formula & space group & system & functional & remark & result & lab value \\
\hline
TaW₂Mo₂N₅ (tantalum tungsten molybdenum nitride) & P3m1, No. 156 & O substitutional on N (next to 3 Mo and 3 W), site fraction 1/20 & r2SCAN+D3(BJ)-ATM & - & mean density of states in a window of roughly ±0.4 eV centred on EF 0.422 states/eV per atom & - \\
InSb (indium(III) antimonide) & - & neutral missing Sb atom, cell size N_atoms = 32 & LDA & - & mean radial shift ⟨Δr⟩ of the defect's first neighbours (negative if inward) -0.450 Å; max. displacement of host atoms 0.450 Å & - \\
MnS₂ (manganese disulphide) & P1̄, No. 2 & free-standing 2D crystal, 1 ML & PBE+D3(BJ) & - & electron affinity χ 5.08 eV & - \\
TiMoSi₂ (titanium molybdenum silicide) & Pmn2₁, No. 31 & (100) face, 4.0 Å thick film & r²SCAN & - & workfunction 4.43 eV & - \\
Cd₃SSeTe & Imm2, No. 44 & - & GGA-PBE & - & electron effective mass 0.06 mₑ & - \\
LiScCoH₅ (lithium scandium cobalt hydride) & P4/nmm, No. 129 & neutral Co-on-Li antisite defect, 32-atom cell, chemical potentials of the pure elements & PET-OMat-S (machine-learned potential) & - & E_form 2.59 eV & - \\
MgSiP₂ (magnesium silicon diphosphide) & Pna2₁, No. 33 & (010) face, 4.0 Å thick film & GGA-PBEsol & - & VBM depth below vacuum 5.93 eV & - \\
ordered Ga₀.₆Al₀.₄Sb (100) & Imm2, No. 44 & 4.3 Å thick film & r²SCAN & - & electron affinity χ 3.77 eV & - \\
Cu₂GaAlO₄ (copper gallium aluminum oxide) & Pnnm, No. 58 & - & revPBE & doubtful & mh* (harmonic average over directions) 4.530 mₑ & - \\
CdHgZnTe₃ (cadmium mercury zinc telluride) & Cm, No. 8 & - & Stillinger-Weber (force field) & - & VRH shear modulus G 17.82 GPa; Young's modulus (Voigt–Reuss–Hill average) 47.30 GPa; Poisson's ratio from the Hill-averaged bulk and shear moduli 0.327; speed of sound (longitudinal, polycrystalline) 3.239 km/s; shear sound speed (polycrystalline) 1.643 km/s; elastic Debye temperature θD 172.9 K & - \\
OsO2 & P42/mnm & - & GGA-PBEsol & - & mean density of states in a window of roughly ±0.4 eV centred on EF 0.554 states/eV per atom; direction-averaged Drude plasma frequency 3.402 eV; free-carrier plasma energy in the ab plane 3.426 eV; intraband plasma frequency ωp (E ∥ c) 3.353 eV; orientationally averaged ρλ figure of merit 15.44 10⁻¹⁶ Ω m²; basal-plane ρλ 15.22 10⁻¹⁶ Ω m² & - \\
ordered Sn₀.₅Ge₀.₅S (010) & Cm, No. 8 & 4.0 Å thick film & PET-OMAD-S (machine-learned potential) & - & surface energy per unit area 0.20 J/m² & - \\
B₉GeAl₂Sb₁₂ & Cm, No. 8 & two dopants in close proximity & GGA-PBEsol & doubtful: the cells may differ in a second way, such as a distortion that only some of them made, so their differences needn't come from the stated change & mean density of states in a window of roughly ±0.4 eV centred on EF 0.168 states/eV per atom; energy change ΔE on forming the pair from isolated defects -1.410 eV & - \\
L10 NiCu & P4/mmm & (110) surface, 7.0 Å film & GGA-PBEsol & - & surface energy per unit area 2.28 J/m² & - \\
L12 TiZn3 & Pm-3m & (111) surface, 6.7 Å film & revPBE & - & surface energy per unit area 1.59 J/m² & - \\
Ca3Zn3B2N6 & I4mm & - & GGA-PBE & - & theoretical density 3.837 g/cm^3; mean NN distance 1.784 Å; lattice parameter a 4.842 Å; c 15.58 Å; mean shortest distance from Ca to any other atom 2.369 Å; mean shortest distance from Zn to any other atom 1.952 Å & - \\
TiNbCo₄ intermetallic & F4̄3m, No. 216 & neutral Co-on-Ti antisite defect, cell size N_atoms = 24 & LDA & - & mean density of states in a window of roughly ±0.4 eV centred on EF 1.422 states/eV per atom & - \\
CaCuP (calcium copper phosphide) & P6₃/mmc, No. 194 & neutral P interstitial, 24-atom cell, chemical potentials of the pure elements & LDA & doubtful: it includes the strain energy of another functional's geometry & E_form 1.42 eV & - \\
α-cristobalite SiO2 & P41212 & (001) surface, 8.8 Å film & r²SCAN & - & VBM depth below vacuum 8.45 eV & SiO2 (amorphous): ionisation energy = 9.4 eV \\
3R-tungsten disulphide & R3m, No. 160 & free-standing 2D crystal, N = 3 layers & HSE06@PBE & doubtful & VBM depth below vacuum 5.20 eV & WS2 (R3m): ionisation energy = 5.74 eV (film, 1 layer) \\
Ti₂WMoAl₁₂ intermetallic & I4/mmm, No. 139 & neutral missing Al atom (next to 8 Al and 4 Ti), 32-atom cell, chemical potentials of the pure elements & GGA-PBEsol & - & E_form 1.98 eV & - \\
Sc₂InGaO₆ (scandium indium gallium oxide) & P3̄m1, No. 164 & (101̄0) face, 8.7 Å thick film & GGA-PBEsol & - & calculated band gap 2.03 eV & - \\
Sn2Si3C2Ge3 & R3m & - & LDA & - & V/N 18.5 Å³ per atom & - \\
ordered MgS₀.₅Se₀.₅ (112̄0) & R3m, No. 160 & 8.3 Å thick film & GGA-PBE & - & electron affinity χ 3.34 eV & - \\
Zr2NC & R-3m & (11-20) surface, 6.5 Å film & MACE-MPA-0 (machine-learned potential) & - & surface energy per unit area 2.76 J/m² & - \\
RuRh intermetallic & P6̄m2, No. 187 & (112̄0) face, 5.4 Å thick film & GGA-PBEsol & - & surface energy per unit area 3.33 J/m² & - \\
LiZnP & F-43m & - & GGA-PBE & - & lattice parameter a 5.749 Å; theoretical density 3.610 g/cm^3; mean NN distance 2.490 Å; average distance d_avg from Zn to the 4 nearest atoms 2.490 Å & a = 5.76 Å \\
Ge3H & - & sheet, with Cl for the outermost H & revPBE & - & VBM depth below vacuum 5.77 eV & - \\
orthorhombic lanthanum scandium oxide (001) & Pnma, No. 62 & 5.6 Å thick film & GGA-PBE & - & calculated Eg (direct) 3.471 eV & bulk LaScO3 (Pnma): band gap = 6.0 eV (onset of optical conductivity) \\
GaAl5As6 & P3m1 & neutral Ga vacancy, 48-atom cell & GGA-PBEsol & doubtful: the moment doesn't fit the electron count, so bands are partly filled on this k-mesh & total magnetization of the cell 0.778 μ_B; largest local spin magnetic moment μ_spin 0.177 μ_B & - \\
InGa5As6 & Cm & (010) surface, 18.2 Å film & PBE0@PBE & - & calculated Eg (direct) 1.966 eV & - \\
As₂Se₃ (arsenic(III) selenide) & C2/m, No. 12 & free-standing 2D crystal, N = 2 layers & GLLB-SC & - & calculated Eg (direct) 1.352 eV & bulk As2Se3 (phase not stated): smallest direct gap = 2.2 eV (single crystal, optical absorption and photoconduction) \\